First-principles data

We ran MACE-MPA-0+D3(BJ) (machine-learned potential) on monoclinic ordered Al0.5Ga1.5O3 (space group No. 6) and found that its E_form is -2.26 eV/atom.
We ran DFT (LDA) on CuSbS2 (space group Pnma) (remark: doubtful: it includes the strain energy of another functional's geometry) and found that its E_form is -0.36 eV/atom. In experiments on CuSbS2 (Pnma), the formation enthalpy is -127 kJ/mol (at 298 K, by electromotive force measurements).